Simulation summary

When SnSSe (alloy, P-3m1) is measured, the band gap is 1.59 eV (nanostructure, diffuse reflectance). With GLLB-SC, we obtain for SnSSe [#10] a calculated VBM–CBM gap of 1.43 eV.
In the lab, CdTe (F-43m) shows a volume of 34.01 Å³/atom (diffraction). With Stillinger-Weber (force field), we obtain for wurtzite cadmium(II) telluride a V/N of 34.0 Å³/atom.